DFT results

Co3Ni4ZnGa4 (P4/mmm, no. 123), neutral vacant Co site (Va_Co), Co-rich / DFT (r2SCAN) / formation enthalpy: 0.63 eV
Y2AuAlO5 (P31m), (2-1-11) surface / DFT (r2SCAN) / specific surface energy: 1.22 J/m2
Ti3CuC2 (P63/mmc, no. 194) / DFT (r2SCAN) (remark: the magnetic order is undecided) / net magnetization: 0.10 Bohr magnetons per atom
Sr2Al2O5 (Ima2, no. 46) / an estimate of Ce³⁺'s light (r2SCAN+U ΔSCF and a learned potential's force constants, scaled to measurement) / est. Ce(III) 5d-to-4f transition energy in emission: 2.65 eV
NbIr8 (I4/mmm, no. 139) / DFT (r2SCAN) / shear modulus: 216 GPa / elastic modulus (E): 539 GPa
Be2GeSiAs4 (I-4, no. 82) / DFT (r2SCAN) / crystal density: 4.48 g/cm^3 / energy relative to the most stable decomposition products: 0 meV atom⁻¹ / E_coh: 3.71 eV/atom
paraelectric lithium niobate / DFT (r2SCAN) / mean atomic volume: 10.6 Å³ per atom; vs experiment: volume 10.29 Å³/atom (diffraction)
Cr5O12 (Pbcn, no. 60) / r2SCAN+U / highest magnetic moment on any atom: 2.27 μB / μ_0M: 0.00 T / ferromagnetic stabilization energy relative to the lowest competing magnetic order: -20 meV per magnetic atom